DFT results

HSE gives CuRhF6 (space group R-3) a calculated widest gap near the Fermi level of 2.738 eV, a calculated gap between filled and empty levels of 0.931 eV and a largest spin moment on one atom of 1.103 μB. HSE gives a neutral Ga_Al center (site 2 of 2) in Al3Ga2P5 (space group I-4m2, #119) (50 atoms/cell) a calculated widest gap near the Fermi level of 2.279 eV and a calculated gap between filled and empty levels of 2.279 eV. HSE predicts that a Se_S center in In2CuAsS2 (space group I-4m2, #119) (1 out of 10) has a calculated widest gap near the Fermi level of 0.704 eV and a calculated gap between filled and empty levels of 0.704 eV. B3LYP gives an O_F center (site 3 of 4) in VNaF4 (space group P21/c, #14) (1 out of 32) (remark: doubtful) a calculated widest gap near the Fermi level of 2.424 eV. r²SCAN gives a neutral Mg vacancy (4-fold site) in RbMg4Sb3 (space group R-3m) (32-atom cell) a calculated widest gap near the Fermi level of 1.133 eV and a calculated gap between filled and empty levels of 0.000 eV. As measured, In0.5Ga0.5N (alloy, wurtzite, P63mc) has a band gap of 1.75 eV (film, 295 K, optical absorption). HSE gives GaInN2 (space group Amm2, #38) a calculated widest gap near the Fermi level of 1.411 eV and a calculated gap between filled and empty levels of 1.411 eV. r²SCAN predicts that a Pb_Ag center (site 2 of 2) in SnAg2MgTe4 (space group I-4, #82) (1 out of 8) has a calculated widest gap near the Fermi level of 0.326 eV and a calculated gap between filled and empty levels of 0.000 eV. HSE gives Ag2Al2STe3 (space group C2) a calculated widest gap near the Fermi level of 2.146 eV and a calculated gap between filled and empty levels of 2.146 eV.